Simulation summary

In the lab, unstrained GaN (P63mc) shows a volume of 11.52 Å³/atom (diffraction).
Task: estimate the Stillinger-Weber (force field) result for wurtzite gallium(III) nitride (under uniaxial strain of -1.2% in the [1-100] direction).
Answer: average volume per atom 11.4 Å^3/atom

Q: What does PBE give for Hf$_{4}$Nb$_{5}$Fe$_{4}$Sn (I4/mcm, #140)?
A: The a is 13.64 Å and the unit cell dimension c is 5.227 Å.

Task: estimate the MACE-MPA-0 (machine-learned potential) result for Ti$_{2}$Sn$_{3}$O$_{10}$ (P-42$_{1}$m, #113).
Answer: average volume per atom 11.8 Å^3/atom

Task: estimate the optB88-vdW result for YSc2InN4 (I4/mmm) (+2.25% uniaxial strain along [100]).
Answer: average volume per atom 13.0 Å^3/atom

Q: What does PBE give for ordered Sr$_{0.5}$Ca$_{0.5}$HfO$_{3}$ (P4/mmm, #123)?
A: The D$_{calc}$ is 6.894 g/cm^3, the average nearest-neighbour interatomic distance is 2.230 Å, the a is 5.827 Å, the unit cell dimension c is 4.120 Å and the ⟨d⟩ from the Hf site to its 6 NNs is 2.060 Å.

Task: estimate the MACE-MPA-0 (machine-learned potential) result for W$_{2}$CoAl$_{5}$ (P4/mmm, #123).
Answer: second-order elastic constant C$_{11}$ 183.4 GPa, second-order elastic constant C$_{12}$ 187.9 GPa, second-order elastic constant C$_{13}$ 108.2 GPa, second-order elastic constant C$_{33}$ 320.7 GPa and second-order elastic constant C$_{44}$ 89.56 GPa

Q: What does PBE+D3(BJ) give for ordered ZrSe$_{0.5}$Te$_{1.5}$ (P3m1, #156) (at 6 GPa)?
A: The a is 3.671 Å, the unit cell dimension c is 12.79 Å, the D$_{calc}$ is 7.164 g/cm^3, the average nearest-neighbour interatomic distance is 2.784 Å and the ⟨d⟩ from the Zr site to its 6 NNs is 2.804 Å.

Q: What does PET-OMat-S (machine-learned potential) give for VCr$_{3}$Si$_{4}$ (R3, #146) (+2.4% (0001) biaxial strain)?
A: The average volume per atom is 12.8 Å^3/atom.

Task: estimate the PBE+D3(BJ) result for GaScCl$_{6}$ (R3, #146).
Answer: average electron effective mass 1.65 mₑ

Task: estimate the PBE result for Ba$_{2}$TiSnO$_{6}$ (Fm-3m, #225) (+2.25% (110) biaxial strain).
Answer: D$_{calc}$ 6.277 g/cm^3, average nearest-neighbour interatomic distance 2.194 Å, d$_{min}$(Ti–first shell) 2.003 Å, longest Ti bond length in the first coordination shell 2.044 Å and (110) out-of-plane strain -1.307 %

Q: What does rev-vdW-DF2 give for AlB$_{4}$N$_{5}$ (Cm, #8)?
A: The average volume per atom is 9.2 Å^3/atom.

Task: estimate the LDA result for MnCoNi$_{6}$ (C2/m, #12).
Answer: DOS within ~0.2 eV of E$_{F}$ 1.519 states/eV per atom, spin polarisation in the vicinity of the Fermi level -47.85 % and maximum atom-resolved spin moment 2.949 Bohr magnetons